compound  symmetry  case  method  remark  calculated band-gap energy [eV]  measured
monoclinic Si2CO6  No. 5  -  HSE06@PBE  -  8.4  -
hexagonal Fe3Mn  No. 187  -  DFT (PBE)  -  0.0  -
pyrochlore lanthanum dititanate  No. 227  biaxial ε_∥ = +2%, (001) plane  HSE06 hybrid DFT  -  4.2  unstrained La2Ti2O7 (P21): optical gap = 4.0 eV
orthorhombic SnO (tin(II) oxide)  No. 31  biaxial ε_∥ = +2.4%, (010) plane  HSE06@PBE  -  2.2  unstrained SnO (P4/nmm): band gap = 0.7 eV
trigonal AlBN2  No. 156  biaxial ε_∥ = -2.4%, (0001) plane  GW (G0W0 from PBE)  -  5.2  -
trigonal Al5GaIn2N8  No. 156  (0001) in-plane biaxial strain of +1.6%, no out-of-plane cell relaxation  DFT (PBE)  -  0.9  -
hexagonal RuZrSi  No. 189  strained +4.5% in shear between [1-100] and [11-20]  SCAN  -  0.0  unstrained RuZrSi (Fe2P type, P-62m): band gap = 0 eV (a metal, no gap)
cubic PbSbO3  No. 221  -  DFT (PBE)  -  0.0  -
tetragonal Cr2CuScS4  No. 123  at a pressure of 5 GPa  DFT-LDA  -  0.0  -
orthorhombic Ni8FePt7  No. 69  -  DFT-LDA  -  0.0  -
trigonal Ga6AsN5  No. 157  -  HSE06@PBE  -  1.8  -
monoclinic PbSeO4 (lead(II) selenate)  No. 15  -  DFT (PBE)  -  3.4  PbSeO4 (P21/c): band gap = 4.3 eV (powder, diffuse reflectance)
LiSbSe2  -  ultrathin sheet, under an in-plane biaxial strain of +2%  revTPSS  doubtful: the gap is so narrow that the bands may be crossed or inverted  0.1  -
rhombohedral NbTaNa2O6  No. 148  -3% uniaxial deformation along [0001]  r2SCAN+rVV10  -  2.7  -
rhombohedral Cu3TeS3Cl  No. 160  biaxial ε_∥ = -1.6%, (0001) plane  LDA+SOC  -  0.6  -
rhombohedral TiLiO2  No. 160  -  LDA (VWN)  -  0.0  -